- Cd1 P2 Si1, (11-20) slab, around 8 Å in thickness, indices relative to the ordered structure's axes: DFT-PBE ionization potential (IP) 5.1 eV
- (11-20)-oriented ordered Na0.5Li2.5P surface in P3m1, film thickness 4.3 Å: DFT-HSE06 ionization potential (IP) 3.2 eV
- (001)-oriented wolframite-type ScTaO4 surface in P2/c, film thickness 10.1 Å: DFT-PBEsol ionization potential (IP) 6.5 eV
- WSe2, sheet: DFT-PBEsol ionization potential (IP) 5.1 eV
- (110)-oriented zinc-blende AlN surface, film thickness 6.2 Å: PBE+D3(BJ) ionization potential (IP) 5.7 eV; vs experiment: AlN (P63mc): ionisation energy = 9.5 eV (air-exposed epitaxial film, unchanged after sputter and anneal, synchrotron ARUPS)
- (11-20)-oriented As2 Ge1 Zn1 surface in R3m, film thickness 8.0 Å: DFT-PBEsol ionization potential (IP) 4.9 eV
- (001)-oriented NaCl-type LaSb surface, film thickness 6.5 Å: r²SCAN+D4 ionization potential (IP) 3.9 eV
- ordered TiNCl0.5Br0.5 in Pmm2, two-dimensional crystal, 3 monolayers: PBE+D3(BJ) (remark: doubtful) ionization potential (IP) 5.6 eV
- (100)-oriented Al1 In2 N3 surface in Cmc2_1, film thickness 10.2 Å: DFT-PBEsol ionization potential (IP) 5.3 eV
- InGa2Al2P5 in Imm2, (100) surface, 5.9 Å film: SCAN ionization potential (IP) 5.4 eV
- Fe1 P1 Te3, two-dimensional crystal: DFT-r2SCAN ionization potential (IP) 5.1 eV
- (110)-oriented cubic BN surface, film thickness 19.1 Å: DFT-r2SCAN ionization potential (IP) 6.9 eV
- rhombohedral MoS2, two-dimensional crystal, 1-layer-thick film: r²SCAN+D3(BJ) ionization potential (IP) 6.1 eV; vs experiment: MoS2 (2H monolayer, P63/mmc): ionisation energy = 6.02 eV (monolayer, UPS)
- (010)-oriented monoclinic HfO2 surface, film thickness 7.7 Å: DFT-PBEsol (remark: doubtful: the cell's symmetry or starting geometry may have kept it from a lower structure) ionization potential (IP) 3.7 eV
- (100)-oriented ordered In0.8Ga0.2P surface in Imm2, film thickness 4.1 Å: DFT-PBEsol ionization potential (IP) 5.4 eV
- (110)-oriented ZB GaAs surface, film thickness 22.4 Å: HSE06@PBE ionization potential (IP) 5.2 eV; vs experiment: ionisation energy = 5.48 eV (single crystal, (110) face, 1x1 surface)